* ScAl3N4 (P3m1), (11-20) surface, 4.8 Å film: PBEsol electron affinity (EA) 2.9 eV
* anatase-type ZrO2 (I41/amd): rigid-ion Morse (force field) volume 14 Å³ per atom [measured: ZrO2 (P21/c): volume 11.74 Å³/atom (diffraction)]
* Zr3CN, (0001)-cut slab, roughly 10 angstroms thick: PBEsol lattice constant a 5.652 angstrom, mean nearest-neighbour distance 2.188 angstrom, z_max − z_min of the atomic positions 9.103 angstrom
* ordered Hf0.8Ti0.2N (I4/mmm): PBEsol near-Fermi-level density of states (DOS, window half-width ≈ 0.2 eV) 0.352 states/eV per atom, polycrystalline shear modulus in the Voigt-Reuss-Hill approximation 176.7 GPa, Young's modulus (Voigt–Reuss–Hill average) 438.6 GPa, C11 512.3 GPa, C12 229.3 GPa, C13 115.5 GPa
* B2 NiAl, (110) facet, 12.2 Å thick: RPBE E_vac − EF 4.7 eV [measured: work function 4.81 eV (CsCl structure (B2), (110) face, photoemission low-energy cutoff)]
* Bi2VSbO8 (P-1): r2SCAN (remark: doubtful: it includes the strain energy of another functional's geometry) excess enthalpy over a mechanical mixture of C2/c BiSbO4 and C2/c BiVO4 10.24 meV atom⁻¹
* β-HgS (F-43m): PBE+D3 volume 26 Å³ per atom [measured: volume 25.05 Å³/atom (diffraction)]
* MgCdZn2S4 (P3m1): PET-OMat-S (machine-learned potential) K0 60 GPa